First-principles data

We ran DFT-r2SCAN on titanium niobium oxide (TiNb3O8) (Immm) (-3% equibiaxial strain in (001), other strain components zero) and found that its mean distance to the nearest neighbour is 1.934 Å, its shortest distance from Ti to its first shell of neighbours is 1.914 Å and its longest distance from Ti to its first shell of neighbours is 1.919 Å. We ran rVV10 on VFeP2S6 (C2) and found that its shortest distance from Fe to its first shell of neighbours is 2.417 Å and its longest distance from Fe to its first shell of neighbours is 2.691 Å. We ran DFT (LDA) on 2H-WS2 (P63/mmc) (remark: without LO-TO splitting) and found that its highest zone-center phonon frequency is 443 cm⁻¹. Measurements on WS2 (P63/mmc) find a highest zone-centre phonon of 438.3 cm⁻¹ (powder, 300 K, infrared reflectance). When RbNiCl3 (P63/mmc) (-2.25% biaxial strain in the (0001) plane) is calculated with rev-vdW-DF2+U (remark: doubtful), the mean electron effective mass is 5.43 electron masses.